{"compound": "zinc silicon nitride", "space_group": "I-42d", "method": "DFT (r2SCAN)", "volume [Å³ per atom]": 10.2}
{"compound": "Ag2GeS3", "space_group": "Cm", "system": "Mg substituting for Ag, 1 in 12", "method": "PET-OMat-S (machine-learned potential)", "substitution energy [eV]": -1.99}
{"compound": "Cd3S2Te", "space_group": "Imm2", "system": "(100) surface plane, 4.3 Å thick layer", "method": "DFT (r2SCAN)", "calculated band gap [eV]": 2.50}
{"compound": "HgGa4P4Se", "space_group": "R3m", "system": "(11-20) surface, 3.9 Å film", "method": "DFT (PBEsol)", "surface energy [J/m²]": 0.50}
{"compound": "SrHfO3", "space_group": "Cmcm", "system": "Ag substituting for Sr (4-fold site), 1 in 8", "method": "DFT (LDA)", "remark": "doubtful: it includes the strain energy of another functional's geometry", "substitution energy [eV]": 7.77}
{"compound": "Cu3Au-type Pt3In", "system": "Zn-on-Pt substitution, on 1 of 24 sublattice sites", "method": "DFT (PBEsol)", "density of states within about 0.4 eV of the Fermi level [states/eV per atom]": 0.607}
{"compound": "BaTb2PdO5", "space_group": "P4/mbm", "method": "DFT (PBEsol)", "lattice constant a [Å]": 6.505, "lattice constant c [Å]": 5.837, "lab value": "a = 6.575, c = 5.856 Å (diffraction)"}
{"compound": "TiMo4", "space_group": "R-3m", "system": "(0001) surface plane, 13.6 Å thick layer", "method": "DFT (r2SCAN)", "work function [eV]": 3.92}
{"compound": "Ba3Sc2Sb4", "space_group": "C2/m", "system": "neutral missing Sb atom (3-fold site), 36-site supercell, all Δμ = 0 relative to the elemental phases", "method": "MACE-MPA-0 (machine-learned potential)", "formation energy [eV]": 3.20}
{"compound": "Ti2TaNbAl10Hg2", "space_group": "Pmm2", "system": "large pair separation", "method": "optB88-vdW", "remark": "doubtful: it includes the strain energy of another functional's geometry", "interaction energy of the pair (negative for attraction) [eV]": -0.784}
{"compound": "La7Bi2SbN2", "space_group": "I4/mmm", "method": "DFT (PBEsol)", "density of states within about 0.4 eV of the Fermi level [states/eV per atom]": 0.750}
{"compound": "In3Ga2AlSb6", "space_group": "P-4m2", "system": "B-on-Ga substitution, on 1 of 4 sublattice sites", "method": "r²SCAN+SOC", "remark": "doubtful: it includes the strain energy of another functional's geometry", "substitution energy [eV]": 2.15}
{"compound": "Ag2CuNTe4", "space_group": "P-421m", "method": "DFT (r2SCAN)", "density of states within about 0.4 eV of the Fermi level [states/eV per atom]": 0.481}
{"compound": "Ti2GaC MAX phase", "space_group": "P63/mmc", "system": "Mn-on-Ga substitution, on 1 of 8 sublattice sites", "method": "DFT (PBEsol)", "density of states within about 0.4 eV of the Fermi level [states/eV per atom]": 0.486, "spin polarisation near the Fermi level [%]": -1.06, "net spin moment of the cell [μB]": 3.759, "largest spin moment on one atom [μB]": 3.567}
{"compound": "rubidium metaphosphate", "space_group": "P21/c", "system": "(001) surface plane, 12.0 Å thick layer", "method": "hybrid DFT (HSE06)", "mean distance to the nearest neighbour [Å]": 1.789, "distance between the film's outermost nuclei [Å]": 10.19, "shortest distance between two atoms [Å]": 1.474}
{"compound": "Zr5In3", "system": "(110) film, about 8 Å thick ({101} on the underlying tetragonal axes), with Al for the outermost In", "method": "HSE12", "calculated band gap [eV]": 0.00}
{"compound": "ZrPd2Cu", "space_group": "Pmmn", "system": "Ta substituting for Zr, 1 in 8", "method": "MS0", "density of states within about 0.4 eV of the Fermi level [states/eV per atom]": 0.400}
{"compound": "MgRhPdZn", "space_group": "F-43m", "system": "(110) surface plane, 6.4 Å thick layer", "method": "HISS+SOC", "density of states within about 0.2 eV of the Fermi level [states/eV per atom]": 0.200}
{"compound": "ordered TiGe0.5Si1.5", "space_group": "Pmm2", "system": "(110) surface plane, 6.7 Å thick layer", "method": "optPBE-vdW", "remark": "doubtful: it includes the strain energy of another functional's geometry", "surface energy [J/m²]": 1.41}
{"compound": "YPt4Ge", "system": "(001) thin film, ~14 Å thick, indexed on the ordered crystal's axes", "method": "hybrid DFT (HSE06)", "work function [eV]": 3.87}
{"compound": "YNbSi", "space_group": "I4/mmm", "system": "(001) surface, 15.5 Å film", "method": "PBEsol+DMFT", "largest lasting moment of a d shell in the paramagnet [μB]": 0.105, "largest instantaneous moment of a d shell [μB]": 1.725, "mass enhancement of the quasiparticles": 1.037}
{"compound": "RbMgAgTe2", "space_group": "I-4m2", "system": "(100) surface, 11.2 Å film", "method": "SOGGA", "surface energy [J/m²]": 0.48}
{"compound": "ordered Sn0.25Ge0.75", "space_group": "Pmm2", "method": "DFT (r2SCAN)", "density of states within about 0.2 eV of the Fermi level [states/eV per atom]": 0.032}
{"compound": "NiZnAs", "space_group": "F-43m", "system": "In-on-Zn substitution, on 1 of 8 sublattice sites", "method": "PBEsol+DMFT", "largest lasting moment of a d shell in the paramagnet [μB]": 0.040, "largest instantaneous moment of a d shell [μB]": 0.947}
{"compound": "HfRu2Ge", "space_group": "Fm-3m", "method": "DFT (r2SCAN)", "density of states within about 0.4 eV of the Fermi level [states/eV per atom]": 0.177}
{"compound": "YPtNi", "space_group": "P-62m", "method": "DFT (PBEsol)", "density of states within about 0.2 eV of the Fermi level [states/eV per atom]": 0.557, "shear modulus (Hill average) [GPa]": 50.40, "Young's modulus (Hill average) [GPa]": 135.5, "elastic constant C11 [GPa]": 211.4, "elastic constant C12 [GPa]": 121.0, "elastic constant C13 [GPa]": 108.3}
{"compound": "Ni8Sb", "space_group": "I4/mmm", "system": "(100) surface, 11.3 Å film", "method": "DFT (r2SCAN)", "remark": "doubtful: it includes the strain energy of another functional's geometry", "surface energy [J/m²]": 2.26}
{"compound": "Hf3NbCo2", "space_group": "P4/mmm", "method": "HSE12s", "density of states within about 0.4 eV of the Fermi level [states/eV per atom]": 0.623}
{"compound": "Cr7Ge", "space_group": "Im-3m", "system": "large pair separation", "method": "MS-PBEl", "remark": "doubtful", "density of states within about 0.4 eV of the Fermi level [states/eV per atom]": 0.492, "spin polarisation near the Fermi level [%]": -76.06, "net spin moment of the cell [μB]": 4.243, "largest spin moment on one atom [μB]": 2.355}
{"compound": "ordered YTe0.5Se0.5", "space_group": "P63/mmc", "method": "DFT (r2SCAN)", "lattice constant a [Å]": 4.149, "lattice constant c [Å]": 14.21}
{"compound": "LaNi2In", "space_group": "P63/mmc", "system": "Ba substituting for La, 1 in 8", "method": "DFT (r2SCAN)", "density of states within about 0.4 eV of the Fermi level [states/eV per atom]": 0.697}
{"compound": "Al2Si2O7", "space_group": "P21/c", "system": "(010) surface plane, 9.3 Å thick layer", "method": "PBEsol+D3(BJ)", "electron affinity [eV]": 3.69}